Calculated properties

gallium aluminum nitride Ga3Al2N5 (Cm) by PET-OMat-S+D3(BJ) (machine-learned potential) → V/N 11.1 Å³/atom
lead strontium tin oxide PbSrSn2O6 (P4/mmm) by PBEsol → V/N 13.5 Å³/atom
In2GaAsSb2 (Imm2) by PBEsol → V/N 24.3 Å³/atom
H4CdZnO4 (P2/m) by r²SCAN+D3(BJ) → V/N 8.8 Å³/atom
SnSi5C6 (Pm) by PET-MAD-S 1.6 (machine-learned potential) → V/N 11.2 Å³/atom
scandium indium oxide ScInO3 (R-3) by r2SCAN → V/N 12.2 Å³/atom
Co3Ni (P4/mmm) by PBEsol → V/N 10.4 Å³/atom
NaInSi2O6 (C2/c) by MACE-MPA-0 (machine-learned potential) → V/N 12.1 Å³/atom; vs measured: volume = 11.59 Å³/atom (diffraction)
indium aluminum phosphide InAlP2 (Pmn2_1) by GFN1-xTB (tight binding) → V/N 23.7 Å³/atom
Li9PN2 (R-3m) by PBEsol → V/N 13.5 Å³/atom
iron molybdenum germanide FeMoGe2 (P2_1) by PBE → V/N 14.5 Å³/atom
zinc cadmium telluride ZnCd3Te4 (P-43m) by PBE → V/N 34.4 Å³/atom
tantalum niobium germanide Ta2NbGe6 (C222) by MACE-MPA-0 (machine-learned potential) → V/N 16.2 Å³/atom
InGaN2 (P-4m2) by r2SCAN → V/N 13.4 Å³/atom
magnesium oxide MgO by LDA → V/N 9.2 Å³/atom; vs measured: volume = 9.34 Å³/atom (296 K, diffraction)
NaCl-type InTe by PBE → V/N 31.1 Å³/atom; vs measured: volume = 29.22 Å³/atom (diffraction)